Sr$_4$Hg$_3$Ga (#25) | DFT (PBEsol) (remark: without LO-TO splitting) | top zone-centre optical mode 132 cm⁻¹
MnCo2In3 (P4/mmm) | AM05 | near-Fermi-level density of states (DOS, window half-width ≈ 0.2 eV) 0.620 states/eV per atom | spin polarization near E$_F$ -20.13 % | largest single-site spin moment (m$_{max}$) 2.987 μB
cesium hexachloroniobate(V) (#216) | PET-OMat-S (machine-learned potential) | B$_0$ 4 GPa
C$_6$H$_5$ClN$_2$ (#2), at 6 GPa | r2SCAN+D3(BJ) | average volume per atom 8.8 A^3/atom [measured: C6H5ClN2 (P-1) at ambient pressure: volume = 12.61 Å³/atom (123 K, diffraction)]
Cs$_2$CuIrCl$_6$ (#225) | DFT (PBEsol) | calculated E$_{gap}$ 0.25 eV
Pt$_3$AuBi$_8$ (#148) | DFT (r2SCAN) | average volume per atom 26.5 A^3/atom
BF$_2$ (#225) | DFT (r2SCAN) (remark: doubtful: it includes the strain energy of another functional's geometry) | relative energy vs. the P21/c polymorph 2437 meV atom⁻¹
VSnS$_2$Se$_2$ (#12) | hybrid DFT (HSE06) | largest single-site spin moment (m$_{max}$) 1.366 μB
Fe2Pd2Ni5 (C2/m), +3% biaxial strain in the (010) plane | DFT (PBEsol) | lattice constant a 11.08 Å | lattice constant b 3.427 Å | c lattice constant 5.914 Å | crystallographic density D$_x$ 9.624 g/cc | ⟨d$_{NN}$⟩ 2.462 Å | shortest Fe nearest-neighbour distance 2.411 Å
Li$_3$AuS$_2$ (#155) | HSE12s | calculated minimum vertical band gap 4.215 eV | hole effective mass (harmonic mean over directions) 2.597 m0
EuMg$_2$La (#225) | HSE12 | total magnetic moment per atom 1.85 μB per atom
Fe3Au5 (P2/m) | hybrid DFT (HSE06) (remark: not the ground state) | calculated E$_{gap}$ 0.00 eV
TiTaSi (I4/mmm) | PET-OMAD-S (machine-learned potential) | lowest Γ-point phonon frequency excluding acoustic modes (imaginary reported as negative) 144.3 cm⁻¹
CaLiP (#194) | PET-OMat-S (machine-learned potential) | VRH shear modulus G 40.98 GPa | polycrystalline Young's modulus (Hill) 96.69 GPa | second-order elastic constant C$_{11}$ 117.1 GPa | second-order elastic constant C$_{12}$ 26.16 GPa | second-order elastic constant C$_{13}$ 25.57 GPa | second-order elastic constant C$_{33}$ 74.17 GPa
Nb$_3$Cu$_5$ (#123) | DFT (r2SCAN) | enthalpy of formation 0.08 eV/atom
CaCoSn (#129) | MS-PBEl | calculated E$_{gap}$ 0.00 eV
In2CuSn (Fm-3m), at 4 GPa | DFT (PBEsol) (remark: doubtful) | Fermi-surface average of v$_F$ 8.406 10⁵ m/s
Li$_2$CdSiS$_2$Se$_2$ (#6) | DFT (PBEsol) | lowest photon energy hν with α ≥ 10 μm⁻¹ 3.078 eV | reflectance R at λ = 589 nm 20.93 % | real refractive index (589 nm) 2.686 | 589 nm extinction coefficient 0.019 | real refractive index (193 nm) 2.479 | 193 nm extinction coefficient 1.497
Tl$_4$CdHgSi$_2$Te$_8$ (#111) | hybrid DFT (HSE06) (remark: doubtful: it includes the strain energy of another functional's geometry) | enthalpy of formation -0.32 eV/atom
In$_3$B$_2$As$_4$Sb (#8) | PET-MAD-S 1.6 (machine-learned potential) (remark: without LO-TO splitting) | top zone-centre optical mode 568 cm⁻¹
NaBrF$_2$ (#166) | hybrid DFT (HSE06) | lattice constant a 3.789 Å | c lattice constant 17.86 Å | crystallographic density D$_x$ 3.162 g/cc | ⟨d$_{NN}$⟩ 2.082 Å | shortest F nearest-neighbour distance 1.975 Å | d$_{max}$ from F to its first coordination shell 1.975 Å
Ag$_3$Sn (#194) | DFT (r2SCAN) | near-Fermi-level density of states (DOS, window half-width ≈ 0.2 eV) 0.258 states/eV per atom | relative energy vs. the Pmmn polymorph 7.87 meV atom⁻¹
Ag$_5$In$_2$Sn$_2$ (#164), at 0.5 GPa | PET-OMat-S (machine-learned potential) | average volume per atom 21.7 A^3/atom
Ta$_2$Cr$_3$C$_2$N$_3$ (#156), -1.5% biaxial strain in the (0001) plane | DFT (PBEsol) | average volume per atom 9.0 A^3/atom